Formula & Space group & Method & Remark & ΔE_f [eV atom⁻¹] & experimental value \\
\hline
rhombohedral Ga7Te10 & R32, #155 & PET-MAD-S 1.6 (machine-learned potential) & - & -0.42 & formation enthalpy = -958 kJ/mol (relying on a tabulated enthalpy of Ga₂Te₃, at 298 K, by the electromotive force method) \\
trigonal Al2C3InN3Si3 & P31m, #157 & r2SCAN & - & -0.74 & - \\
tetragonal CdCs2GeO4 & I-4, #82 & HSE06 & - & -1.61 & - \\
TiVNi2Si3Ge & C2/m & N12 & doubtful: it includes the strain energy of another functional's geometry & -0.59 & - \\
Rb2PdO2 & Immm & HSE06 & - & -0.98 & - \\
CsRbPtBi2 & Cmcm & r2SCAN+rVV10 & doubtful: it includes the strain energy of another functional's geometry & -0.46 & - \\
RbKAg2Cl6 & P-1 & SCAN & doubtful: it includes the strain energy of another functional's geometry & -1.23 & - \\
monoclinic ordered Ag4Al0.5Ga2.5 & Pm, #6 & BEEF-vdW & doubtful: it includes the strain energy of another functional's geometry & 0.03 & - \\
tetragonal CoMoO6Sr2 & I4/m, #87 & r2SCAN & - & -2.56 & formation enthalpy = -2423 kJ/mol (powder, 298.15 K, drop solution calorimetry) \\
rhombohedral LaMg8Sb6 & R-3, #148 & r2SCAN & - & -0.60 & - \\
Mn5Rh & P-62m & PBEsol & - & -0.05 & - \\
cubic B6Yb & Pm-3m, #221 & SCAN & doubtful: it includes the strain energy of another functional's geometry & -0.52 & - \\
hexagonal IrV3Zr2 & P63/mmc, #194 & PET-OMAD-S (machine-learned potential) & - & -0.38 & - \\
tetragonal NbSe4 & P4/mcc, #124 & mBEEF & doubtful: it includes the strain energy of another functional's geometry & -0.46 & - \\
CaO3Si-walstromite & - & MACE-MPA-0 (machine-learned potential) & - & -3.17 & formation enthalpy = -378.6 kcal/mol, or -3.284 eV/atom (β (wollastonite), 298 K) \\
tetragonal IrNb2Si2 & P4/mbm, #127 & HSE06 & doubtful: it includes the strain energy of another functional's geometry & -0.81 & - \\
trigonal Cl6CrCsV & P312, #149 & HSE06 & - & -1.78 & - \\
rhombohedral Ir3Ta & R-3m, #166 & r2SCAN & - & -0.74 & - \\
orthorhombic ordered Hf0.5Ti1.5Ru & Amm2, #38 & r2SCAN & - & -0.54 & - \\
orthorhombic MgSb2 & Cmce, #64 & PET-OMAD-S (machine-learned potential) & - & -0.15 & - \\
monoclinic ordered Sn0.5Ge0.5O & Pc, #7 & r2SCAN+rVV10 & - & -1.38 & - \\
monoclinic ordered WS1.4Se0.6 & Cm, #8 & PET-OMat-S+D3(BJ) (machine-learned potential) & - & -0.83 & - \\
Mg4Rh8AlSi3 & Pm-3m & MACE-MPA-0 (machine-learned potential) & - & -0.80 & - \\
orthorhombic Ag2Au6Ca3Sr & F222, #22 & PBEsol & - & -0.57 & - \\
orthorhombic B2MoTaW2 & Cmmm, #65 & BEEF-vdW & doubtful: it includes the strain energy of another functional's geometry & -0.38 & - \\
tetragonal Mo2Nb5TaW4 & I4mm, #107 & PBEsol & - & -0.09 & - \\
rhombohedral Al2Ga2N3P & R3m, #160 & r2SCAN & - & -0.79 & - \\
Pb2Ca2SbBiS & I4mm & r2SCAN & - & -0.77 & - \\
RuBiAs & P21/c & HSE06 & doubtful: it includes the strain energy of another functional's geometry & -0.21 & - \\
tetragonal AlTaTiW & P4mm, #99 & MS-PBEl & doubtful: it includes the strain energy of another functional's geometry & -0.22 & - \\
monoclinic BGa2Ti2Y2 & C2/m, #12 & r2SCAN & - & -0.42 & - \\
Ag3CuIn3 & P63/mmc & rev-vdW-DF2 & doubtful: it includes the strain energy of another functional's geometry & 0.04 & - \\